First-principles data

yttrium nickel copper silicide Y₄NiCu₃Si₄ (P6₃/mmc) by r2SCAN meta-GGA => atomic volume 18.5 A^3/atom
BiAsO4 (P21/m) by G0W0 from r2SCAN (with r2SCAN's spin-orbit coupling added) => calculated smallest direct gap from G0W0 with spin-orbit coupling 5.25 eV, smallest vertical gap minus band gap by single-shot GW including spin-orbit effects 0.12 eV
rock-salt BiSc (Fm3̄m) by r2SCAN, for the best-conducting or the mean polarisation (remark: above a zero of ε1 at 0.53 eV that is too damped to count) => energy ħω_pl of the lowest plasma resonance (highest-conductivity or mean polarisation) 15.27 eV
Rb2CeCl6 (Fm-3m) by r2SCAN+rVV10 => density ρ 3.20 g cm⁻³, signed distance to the hull of all other phases (positive above) 11 meV atom⁻¹, energy of cohesion 3.90 eV/atom
calcium rhenium oxide CaRe₂O₈ (P3̄m1) by HSE06 hybrid DFT => calculated band-gap energy 5.71 eV
Li-Mg-Ga compound LiMgGa (Pnma) by r2SCAN meta-GGA => density ρ 3.20 g cm⁻³, signed distance to the hull of all other phases (positive above) 33 meV atom⁻¹, energy of cohesion 2.27 eV/atom, total density of states (TDOS) at EF 0.21 per eV per atom
B₃KNa₂O₆ (P1̄) by r2SCAN meta-GGA (remark: without LO-TO splitting) => highest-frequency Γ mode without LO–TO splitting 1563 1/cm
potassium indium telluride KInTe₂ (I4/mcm) by r2SCAN+rVV10 => electron density-of-states effective mass 0.30 mₑ, electron effective mass in the lightest direction 0.26 mₑ, m*e along the heaviest axis 0.33 mₑ, energy separation to the next conduction band at the CBM 2.26 eV, m*_DOS,h 1.91 mₑ, hole effective mass in the lightest direction 0.56 mₑ
lutetium palladium silicide LuPd₂Si₂ (I4/mmm) by r2SCAN meta-GGA => spectrally averaged (700–1350 nm) volume-normalised absorption of a small nanosphere in water 5.5 μm² per μm³, spectrally averaged (400–700 nm) volume-normalised absorption of a small nanosphere in water 26.1 μm² per μm³
Ca-Au-In compound CaAuIn (F4̄3m) by DFT (PBE) => density ρ 7.11 g cm⁻³, signed distance to the hull of all other phases (positive above) 112 meV atom⁻¹, energy of cohesion 2.99 eV/atom, total density of states (TDOS) at EF 0.83 per eV per atom
FI₂Sb (Imm2) by r2SCAN with independent particles and HSE06's gap => difference in optical absorption threshold between polarizations 0.26 eV
ClF₂GeK (P2₁/m) by DFT (PBE) => density ρ 2.53 g cm⁻³, signed distance to the hull of all other phases (positive above) 0 meV atom⁻¹, energy of cohesion 3.77 eV/atom
sinhalite (AlBMgO₄) by r2SCAN+rVV10 => atomic volume 8.6 A^3/atom; vs measured: volume 8.66 Å³/atom (diffraction)
nickel nitride Ni₃N (P6₃22) by r2SCAN meta-GGA => density ρ 8.22 g cm⁻³, signed distance to the hull of all other phases (positive above) 31 meV atom⁻¹, energy of cohesion 4.66 eV/atom, total density of states (TDOS) at EF 0.53 per eV per atom; vs measured: Ni3N (hexagonal, P6322): density 7.66 g/cm³
FO₅Ti₃ (P4/mmm) by r2SCAN+rVV10 => ΔHf -3.29 eV/atom
rubidium lithium titanium telluride Rb₂Li₂TiTe₄ (P4₂/mcm) by r2SCAN+rVV10 => atomic volume 33.8 A^3/atom
InTa2S4 (Pmm2) by r2SCAN+rVV10 => ΔHf -1.09 eV/atom
copper zirconium tantalum sulfide CuZrTaS₅ (Cmc2₁) by r2SCAN+rVV10 => maximum eigenvalue of the hole effective-mass tensor 4.86 mₑ, vertical energy spacing from the valence band edge to the next band below 0.26 eV, smallest splitting between the lowest and next conduction bands near the conduction band minimum 0.00 eV, smallest energy separation to the next band among states near the valence band maximum 0.17 eV, minimum in-plane hole mass mh* 0.20 mₑ, in-plane hole effective mass anisotropy (max/min) 4.2
BCa₂N₅ (C2/m) by r2SCAN meta-GGA => atomic volume 15.3 A^3/atom
AsGeSe (Pnna) by r2SCAN meta-GGA => magnetic moment per atom 0.00 μB per atom
barium sulfide BaS₂ (C2/c) by HSE06 hybrid DFT => calculated band-gap energy 2.71 eV; vs measured: BaS2 (C2/c): band gap 2.7 eV (film, 295 K, optical transmission)
Br₃ClF₂Rb₂ (I4mm) by HSE06 hybrid DFT => calculated min. direct gap 3.22 eV
Ni-Zn compound Ni₇Zn₉ (P4/mmm) by r2SCAN meta-GGA => ΔHf -0.22 eV/atom
HfZrO4 (Pc) by an optimally tuned hybrid (PBE-based, with a spin-orbit correction) => calculated optimally tuned hybrid-functional separation between the lowest direct gap and the fundamental gap 0.29 eV